Heusler TiFe2Sn in Fm-3m; WC; electronic DOS in a window of about ±0.4 eV centered on the Fermi energy 0.425 states/eV per atom
AlScAs2 in No. 166; PBE; electronic DOS in a window of about ±0.4 eV centered on the Fermi energy 0.228 states/eV per atom
CuBa2O2Se in No. 123; PBE (remark: doubtful); electronic DOS in a window of about ±0.4 eV centered on the Fermi energy 0.256 states/eV per atom
Al4Cu15 in No. 123; r2SCAN+rVV10; electronic DOS in a window of about ±0.4 eV centered on the Fermi energy 0.300 states/eV per atom
Pt2Ge in P31m; PBE; electronic DOS in a window of about ±0.4 eV centered on the Fermi energy 0.225 states/eV per atom
RuHfSr2O6 in No. 87; PBE; electronic DOS in a window of about ±0.4 eV centered on the Fermi energy 0.293 states/eV per atom; spin polarization around the Fermi energy -71.36 %; maximum spin magnetic moment on a single atom 1.331 μB
Al3GaN3P in No. 156; BLYP; electronic DOS in a window of about ±0.4 eV centered on the Fermi energy 0.060 states/eV per atom
Pt2PdCoGe2Si2 in No. 107; PBE; electronic DOS in a window of about ±0.4 eV centered on the Fermi energy 0.233 states/eV per atom
TaHfSe3Te in No. 6, neutral tellurium antisite on the selenium site (site 4 of 6), 24-atom supercell; PBE+D3(BJ); electronic DOS in a window of about ±0.4 eV centered on the Fermi energy 0.417 states/eV per atom
Zr2Ti2Mg3Cd in I4mm; optB88-vdW; electronic DOS in a window of about ±0.4 eV centered on the Fermi energy 0.736 states/eV per atom
TaNbCo4 in F-43m, Hf substituting for Ta, 1 in 4; PBEsol; electronic DOS in a window of about ±0.4 eV centered on the Fermi energy 1.419 states/eV per atom; spin polarization around the Fermi energy -6.93 %
CuSnO2, substitutional antimony impurity at the copper site in a sheet, 11.1% Sb-doped; LDA; electronic DOS in a window of about ±0.4 eV centered on the Fermi energy 0.212 states/eV per atom
A15 GaMo3, substitutional aluminum impurity at the gallium site, 1 in every 8 substituted; r²SCAN; electronic DOS in a window of about ±0.4 eV centered on the Fermi energy 0.421 states/eV per atom
MoTiS4 in No. 187, substitutional indium impurity at the molybdenum site, 1 in every 4 substituted; PBE+D3(BJ); electronic DOS in a window of about ±0.4 eV centered on the Fermi energy 0.565 states/eV per atom
Ta2TiC3 in Immm; revTPSS; electronic DOS in a window of about ±0.4 eV centered on the Fermi energy 0.297 states/eV per atom
Sn6Mn6Mg in No. 191; r²SCAN; electronic DOS in a window of about ±0.4 eV centered on the Fermi energy 0.633 states/eV per atom; spin polarization around the Fermi energy -43.23 %; maximum spin magnetic moment on a single atom 3.592 μB; vs experiment: ordered moment = 2.32 μB (powder, for Mn, 2 K, neutron diffraction)
ordered Hf0.25Ti0.75N in No. 65, substitutional oxygen impurity at the nitrogen site (next to 1 Hf and 5 Ti), 25% O-doped; revPBE+SOC; electronic DOS in a window of about ±0.4 eV centered on the Fermi energy 0.379 states/eV per atom
LaAl2Ge2 in P-3m1, Sb substituting for Ge, 1 in 12; PBE; electronic DOS in a window of about ±0.4 eV centered on the Fermi energy 0.384 states/eV per atom
Ti2ZrN3 in No. 164; WC; electronic DOS in a window of about ±0.4 eV centered on the Fermi energy 0.383 states/eV per atom
Sn2Hf3Ca3C2 in No. 115, substitutional tantalum impurity at the hafnium site (site 1 of 2), 16.7% Ta-doped; LDA; electronic DOS in a window of about ±0.4 eV centered on the Fermi energy 0.473 states/eV per atom
bcc Fe in No. 229, neutral interstitial nitrogen atom, 32-atom supercell; PBEsol; electronic DOS in a window of about ±0.4 eV centered on the Fermi energy 0.937 states/eV per atom; spin polarization around the Fermi energy 21.24 %
NbGe3 in No. 223, neutral niobium vacancy, 32-atom supercell; PBE; electronic DOS in a window of about ±0.4 eV centered on the Fermi energy 0.852 states/eV per atom
ordered PtS0.5Se1.5 in No. 156, substitutional iodine impurity at the selenium site (site 3 of 3), 16.7% I-doped; SCAN; electronic DOS in a window of about ±0.4 eV centered on the Fermi energy 0.311 states/eV per atom
ordered Hf0.5Ti0.5C in No. 123, substitutional manganese impurity at the titanium site, 25% Mn-doped; PBEsol (remark: doubtful: the average over energy may be far from the value at the Fermi level itself, and can even change the other way); electronic DOS in a window of about ±0.4 eV centered on the Fermi energy 0.189 states/eV per atom
PtCu in P3m1, Co substituting for Cu (site 2 of 3), 8.33% Co; PBE; electronic DOS in a window of about ±0.4 eV centered on the Fermi energy 0.696 states/eV per atom; spin polarization around the Fermi energy -21.28 %; total spin magnetic moment of the cell 2.061 μB; maximum spin magnetic moment on a single atom 1.691 μB
Ni3CoSi8 in No. 221; r²SCAN; electronic DOS in a window of about ±0.4 eV centered on the Fermi energy 0.159 states/eV per atom
Pt4Os in No. 166; PBE+rVV10L; electronic DOS in a window of about ±0.4 eV centered on the Fermi energy 1.158 states/eV per atom
Nb6CN2 in No. 164; r²SCAN; electronic DOS in a window of about ±0.4 eV centered on the Fermi energy 0.401 states/eV per atom
ordered Hf0.2Ti0.8Se2 in No. 164; rev-vdW-DF2; electronic DOS in a window of about ±0.4 eV centered on the Fermi energy 0.281 states/eV per atom
AlTi2N in No. 194; r²SCAN; electronic DOS in a window of about ±0.4 eV centered on the Fermi energy 0.426 states/eV per atom
NbTaC in No. 156; PBE; electronic DOS in a window of about ±0.4 eV centered on the Fermi energy 0.378 states/eV per atom
MnCaSi in No. 129, neutral calcium vacancy, 24-atom supercell; PBE; electronic DOS in a window of about ±0.4 eV centered on the Fermi energy 0.759 states/eV per atom; spin polarization around the Fermi energy -22.89 %; total spin magnetic moment of the cell 16.53 μB; maximum spin magnetic moment on a single atom 2.111 μB